Q: What does DFT-PBEsol give for YSc$_4$BN$_6$ (#156) (on the lattice of YGa4BN6)?
A: The hole effective mass (harmonic mean over directions) is 1.638 m_0.

Q: What does DFT-PBEsol give for LiZn3B (P6/mmm) (at 9 GPa)?
A: The theoretical E$_{gap}$ is 0.00 eV.

Measurements on LiNbO2 (P63/mmc) find a = 2.9, c = 10.46 Å (experimental value quoted from earlier work).
Task: estimate the DFT-PBEsol result for lithium niobite (LiNbO$_2$).
Answer: lattice parameter a 2.891 Å, c-axis lattice parameter 10.39 Å, crystal density 5.821 g/cc, average nearest-neighbor distance 2.110 Å, distance from niobium to the closest atom in its first coordination shell 2.125 Å and longest Nb bond length in the first coordination shell 2.125 Å

Task: estimate the DFT-PBEsol result for Hf$_3$Zr$_3$N$_4$ (#8) (+2% uniaxial strain along [001]).
Answer: theoretical E$_{gap}$ 0.00 eV